{"compound": "Be₃KLi₂P₃", "space_group": "No. 162", "method": "r2SCAN+rVV10", "net spin moment [Bohr magnetons per atom]": 0.0}
{"compound": "O₅PbSn₂", "space_group": "No. 12", "method": "r2SCAN", "net spin moment [Bohr magnetons per atom]": 0.0}
{"compound": "thallium fluoride-II", "method": "HSEsol", "net spin moment [Bohr magnetons per atom]": 0.0}
{"compound": "CuFeSe₂Tl", "space_group": "No. 119", "method": "r2SCAN", "net spin moment [Bohr magnetons per atom]": 0.0}
{"compound": "Cu₂Ni₂Y₁₂Zn₃", "space_group": "No. 71", "method": "r2SCAN+rVV10", "net spin moment [Bohr magnetons per atom]": 0.0}
{"compound": "BaCuMnP₂", "space_group": "No. 119", "method": "r2SCAN", "net spin moment [Bohr magnetons per atom]": 0.8}
{"compound": "BaCa₂F₆", "space_group": "No. 139", "method": "r2SCAN", "net spin moment [Bohr magnetons per atom]": 0.0}
{"compound": "ILaTe", "space_group": "No. 59", "method": "r2SCAN+D4", "net spin moment [Bohr magnetons per atom]": 0.0}
{"compound": "CaCsF₆Y", "space_group": "No. 216", "method": "r2SCAN", "net spin moment [Bohr magnetons per atom]": 0.0}
{"compound": "BaSrHg2O4", "space_group": "C2/m", "method": "r2SCAN", "net spin moment [Bohr magnetons per atom]": 0.0}
{"compound": "Ti2TaC2", "space_group": "Cm", "method": "r2SCAN", "net spin moment [Bohr magnetons per atom]": 0.0}
{"compound": "Cr₂Ni₅O₈", "space_group": "No. 71", "method": "r2SCAN+U", "net spin moment [Bohr magnetons per atom]": 0.1}
{"compound": "B₂Ir₂Ru", "space_group": "No. 160", "method": "r2SCAN", "net spin moment [Bohr magnetons per atom]": 0.0}
{"compound": "CrF₆K₂Na", "space_group": "No. 123", "method": "r2SCAN+U", "net spin moment [Bohr magnetons per atom]": 0.0}
{"compound": "BaRbS₄V", "space_group": "No. 11", "method": "PBE", "net spin moment [Bohr magnetons per atom]": 0.0}
{"compound": "ordered LaGa₀.₅Al₀.₅O₃", "space_group": "No. 14", "method": "r2SCAN", "net spin moment [Bohr magnetons per atom]": 0.0}
{"compound": "hexagonal gadolinium hydroxide", "method": "PBE", "net spin moment [Bohr magnetons per atom]": 0.0, "measured": "saturation moment per atom = 0.9986 μB (powder, in a saturating field, 2 K, SQUID magnetisation)"}
{"compound": "Ca3TeO6", "space_group": "P21/c", "method": "PBE", "net spin moment [Bohr magnetons per atom]": 0.0}
{"compound": "Li10Co5I24", "space_group": "P-1", "method": "r2SCAN+rVV10", "remark": "the magnetic order is undecided", "net spin moment [Bohr magnetons per atom]": 0.1}
{"compound": "Ga₃Ni₁₂Sn", "space_group": "No. 123", "method": "r2SCAN", "remark": "the magnetic order is undecided", "net spin moment [Bohr magnetons per atom]": 0.2}
{"compound": "CrF₄K₂S₂", "space_group": "No. 12", "method": "r2SCAN+rVV10", "net spin moment [Bohr magnetons per atom]": 0.0}
{"compound": "lithium gadolinium fluoride", "space_group": "No. 88", "method": "PBE", "net spin moment [Bohr magnetons per atom]": 0.0}
{"compound": "AuF₆KNi", "space_group": "No. 119", "method": "HSE06", "net spin moment [Bohr magnetons per atom]": 0.0}
{"compound": "AuCs₃Se", "space_group": "No. 63", "method": "PBE", "net spin moment [Bohr magnetons per atom]": 0.0}